Computed values

| crystal | space group | case | functional | remark | result | observed |
|---|---|---|---|---|---|---|
| Cr<sub>2</sub>Pd | P4/nmm | under 2 GPa | HSE06 | - | DOS near E<sub>F</sub> (about ±0.2 eV) 0.518 states/eV per atom | - |
| SrPdCu<sub>4</sub> | P-6m2 | - | PET-OMat-S (machine-learned potential) | without LO-TO splitting | highest Γ-point phonon frequency 230 1/cm | - |
| Ba<sub>3</sub>Ca | P-6m2 | - | r2SCAN | - | ΔH<sub>f</sub> 0.07 eV/atom | - |
| BaPtGa | P6<sub>3</sub>/mmc | - | LDA (VWN) | doubtful | DOS near E<sub>F</sub> (about ±0.2 eV) 0.700 states/eV per atom | - |
| Cs<sub>2</sub>Sn<sub>2</sub>Br<sub>4</sub>ClI | Amm2 | - | EV93 | - | electron band mass 0.21 m0 | - |
| KYS2 | P-3m1 | - | HSE06 | - | ΔH<sub>f</sub> -2.04 eV/atom | - |
| delafossite PdCoO2 | R-3m | at 10 GPa | r2SCAN | - | phonon resistivity ρ<sub>ph</sub> perpendicular to c at T = 300 K 2.482 μΩ-cm; e-ph resistivity at 300 K (I ∥ c) 1013 μΩ-cm; λ<sub>e</sub>-ph 0.053; electronic mean free path ℓ at 300 K 62.34 nm | PdCoO2 (delafossite, R-3m) at ambient pressure: resistivity 2100 μΩ cm (along c, 298 K); PdCoO2 (R-3m) at ambient pressure: resistivity 3.05 μΩ cm (in the basal plane, 295 K, ion-beam-patterned bars) |
| MoO<sub>3</sub>-II | - | biaxially strained by +4.5% in the (001) plane, cell otherwise fixed | HISS | - | computed direct band gap 5.290 eV | MoO3 (orthorhombic alpha-MoO3, Pnma): smallest direct gap 3.2 eV (nanostructure, diffuse reflectance spectroscopy) |
| AgAlSnS<sub>4</sub> | I-4 | - | r2SCAN | - | lowest optical-branch frequency at the BZ center (negative for an imaginary mode) 57.57 1/cm; relative permittivity ε<sub>r</sub> (electronic contribution, averaged over directions) 5.627; directionally averaged lattice thermal conductivity κ<sub>L</sub> at 300 K 2.197 W m⁻¹ K⁻¹; phonon thermal conductivity κ<sub>ph</sub> in the plane normal to c at 300 K 2.139 W m⁻¹ K⁻¹; phonon thermal conductivity along the c-axis at 300 K 2.313 W m⁻¹ K⁻¹; average lattice thermal conductivity of the isotopically pure crystal at 300 K 2.212 W m⁻¹ K⁻¹ | - |
| Zr3PtS4Se2Te2 | P1 | - | HSE06+D3(BJ) | - | computed direct band gap 0.945 eV; directionally averaged hole effective mass (harmonic mean) 0.335 m0 | - |
| MgZnGeSeS3 | P1 | - | GW (G0W0@HSE06) | - | computed electronic band gap 3.83 eV | - |
| ordered Rb<sub>0.5</sub>K<sub>2.5</sub>P | P3m1 | - | Hartree-Fock | - | average volume per atom 39.7 A^3/atom | - |